Computed values

## ordered Sn0.5Ge0.5Se2, two-dimensional (2D) nanosheet, -2.4% biaxial strain in its plane
DFT-PBE results
remark: without LO-TO splitting
highest optical phonon frequency at Γ: 283 cm⁻¹

## HgMgTe2 (space group R3m)
DFT (r2SCAN) results
Hill shear modulus: 13.53 GPa
Hill-averaged Young's modulus: 36.34 GPa
elastic constant C11: 62.05 GPa
elastic constant C12: 30.51 GPa
elastic constant C13: 25.20 GPa

## rhombohedral ordered Hg0.5Zn0.5Se0.5Te0.5 (space group R3m, no. 160), -1.2% biaxial strain in the (0001) plane
DFT-PBE results
strain along the (0001) plane normal: 0.826 %

## monoclinic NbTaO5 (space group Pm, no. 6)
DFT (r2SCAN) results
remark: doubtful: it includes the strain energy of another functional's geometry
formation enthalpy: -2.91 eV/atom

## rhombohedral ZrSrN2 (space group R-3m, no. 166)
PBE0@PBE results
calculated band gap: 1.84 eV

## tetragonal AlRuLa2O6 (space group P4/mmm, no. 123)
CHGNet 0.3.0 (machine-learned potential) results
average volume per atom: 11.9 Å^3/atom

## alpha-TiNBr, +0.75% biaxial strain in the (001) plane
PBE+D3(BJ) results
E(ε) − E(0): 1.380 meV/atom
average of the two in-plane principal stresses (tension taken as positive): 1.683 GPa

## CuPt-ordered GaP0.5As0.5
HSE06@PBE results
calculated band gap: 1.80 eV
measured: GaP0.5As0.5 (alloy, F-43m): band gap 2.05 eV

## α-Ti (space group P63/mmc, no. 194), +1.5% uniaxial strain along [1-100], other dimensions held
DFT (LDA) results
frequency of the lowest Γ-point optical mode (negative values denote imaginary frequencies): 109.0 cm⁻¹

## Cu3Ga2AlO6 (space group C2/m)
DFT (LDA) results
calculated smallest direct gap: 1.160 eV

## CaZrNP (space group R3m)
PET-OMAD-S (machine-learned potential) results
formation enthalpy: -1.38 eV/atom

## cubic PtGe (space group F-43m, no. 216), at 4 GPa
vdW-DF-C09 results
average volume per atom: 21.0 Å^3/atom
measured: PtGe (Pnma) at ambient pressure: volume 16.14 Å³/atom (diffraction)